r2SCAN predicts that monoclinic Sr2CaCoS6 (#14) (nonmagnetic calculation) has an average volume per atom of 21.9 Å^3/atom.
HSE06 predicts that TiFe4Ir (F-43m) (spins parallel) has a maximum site-projected spin moment of 2.930 Bohr magnetons.
r2SCAN predicts that cubic Mo3Sb7 (#229) (uniaxial [001] strain of +1%) has an average DOS within approximately ±0.4 eV of the Fermi level of 0.810 states/eV per atom, an energy relative to the unstrained structure of 0.771 meV per atom and a stress along the uniaxial loading direction (positive for tension) of 1.110 GPa.
WC gives Co2AgNi5 (P2) (+1.5% biaxial strain in the (001) plane) a total magnetic moment per atom of 0.80 μ_B/atom.
rev-vdW-DF2 predicts that monoclinic Bi2Sb4SeTe8 (#8) ((001) in-plane biaxial strain of +1.2%) has an average volume per atom of 33.2 Å^3/atom.
SevenNet-l3i5 (machine-learned potential) gives orthorhombic Ti3Ir2NiIn2Si (#38) an average volume per atom of 15.9 Å^3/atom.
r2SCAN+rVV10 predicts that hexagonal Hf3Pd2Al3 (#189) (uniaxial [1-100] strain of -1%) has a calculated energy band gap of 0.00 eV.
HSE06 gives orthorhombic CuAgNi2Al2 (#38) an average DOS within approximately ±0.2 eV of the Fermi level of 0.336 states/eV per atom.
r2SCAN predicts that tetragonal EuPd2Si2 (#129) has a total magnetic moment per atom of 1.38 μ_B/atom.
HSE06 predicts that trigonal WInO4 (#164) has a calculated E_g (direct) of 5.233 eV.
HSE06 predicts that hexagonal MnCo3 (#194) (at the lattice parameters of WCo3) has an average DOS within approximately ±0.2 eV of the Fermi level of 0.320 states/eV per atom, a near-E_F spin polarization of -32.91 % and a maximum site-projected spin moment of 3.909 Bohr magnetons. As measured, unstrained Co0.75Mn0.25 (alloy, Fm-3m) has an ordered moment of 0.6 μB (for Co, average moment).
r2SCAN-L predicts that fluorite-type FeSi2 (+4.5% [110]/[001] shear strain) has an average DOS within approximately ±0.2 eV of the Fermi level of 0.861 states/eV per atom, a mean carrier speed at the Fermi energy of 4.001 10⁵ m/s, an energy relative to the unstrained structure of 3.046 meV per atom and a shear stress of 1.696 GPa.
rVV10 predicts that orthorhombic CrCoTe (#63) (under 4 GPa pressure) has a compression modulus of 84 GPa.
optB86b-vdW+U gives AuNCO (Cmcm) an effective mass of electrons of 0.78 mₑ.
r2SCAN predicts that trigonal Mo2Ru3 (#156) (uniaxial [0001] strain of -0.75%) has an avg. transverse strain ε_T of 0.200 %.
vdW-DF2 predicts that HfGa2-type TiAl2 (+3% (001) biaxial strain, out-of-plane dimension fixed) has an average DOS within approximately ±0.4 eV of the Fermi level of 0.491 states/eV per atom.
r2SCAN predicts that rhombohedral Cd2Sn2ZnSe5 (#160) (under 4.5 GPa pressure) has a calculated energy band gap of 0.00 eV.
HSE06 predicts that monoclinic InSbSTe2 (#8) has an average DOS within approximately ±0.2 eV of the Fermi level of 0.362 states/eV per atom.
PBEsol gives Co3Pd (P63/mmc) (spins alternating (0001) planes) an average volume per atom of 11.5 Å^3/atom.
PET-OMAD-S (machine-learned potential) predicts that orthorhombic Sb2O2Se (#71) has an average volume per atom of 20.4 Å^3/atom.
M06 predicts that epsilon-MoO3 ((001) in-plane biaxial strain of -0.5%) has a strong-absorption edge at α = 10 × 10⁴ cm⁻¹ of 5.169 eV, a reflectivity at 589 nm of 15.41 %, a 589 nm refractive index of 2.293, an imaginary refractive index (589 nm) of 0.000, a 193 nm refractive index of 3.159 and an imaginary refractive index (193 nm) of 1.351. Experiment gives unstrained MoO3 (Pnma) a refractive index of 2.3.
PBEsol gives monoclinic ordered Rb1.5Na0.5AuSb (#6) (remark: without LO-TO splitting) a highest optical phonon frequency at Γ of 183 cm⁻¹.
PBEsol gives tetragonal La3RhTe2 (#139) a compression modulus of 58 GPa.
r2SCAN+rVV10 predicts that trigonal NbVS2Se2 (#164) has a total magnetic moment per atom of 0.19 μ_B/atom.
LDA predicts that Li2CdSTe (P3m1) has an effective mass of electrons of 0.16 mₑ.
DD-PBE0 gives hexagonal SrCaNI (#187) a calculated E_g (direct) of 3.356 eV.
WC predicts that tetragonal VPd6In (#123) (under 10 GPa pressure) has an average DOS within approximately ±0.2 eV of the Fermi level of 0.540 states/eV per atom, a near-E_F spin polarization of 39.95 % and a maximum site-projected spin moment of 0.460 Bohr magnetons.
r2SCAN predicts that trigonal Zr2Ni4GaSb (#164) (uniaxial [1-100] strain of +1%) has an avg. transverse strain ε_T of -0.317 %.
PBEsol+D3(BJ) predicts that AlGaS2Se (Cmc21) (+1.6% biaxial strain in the (010) plane) has an effective mass of electrons of 0.42 mₑ.
PET-OMat-S (machine-learned potential) predicts that tetragonal WNi2 (#139) has an enthalpy of formation of -0.02 eV atom⁻¹.
PBEsol gives orthorhombic Ag3InAl2Se6 (#24) an enthalpy of formation of -0.50 eV atom⁻¹.
PBEsol predicts that SrAgTeBr (P4/nmm) (remark: doubtful) has an orientationally averaged electronic relative permittivity ε_r,∞ of 7.750 and a n_∞ (orientational average) of 2.784.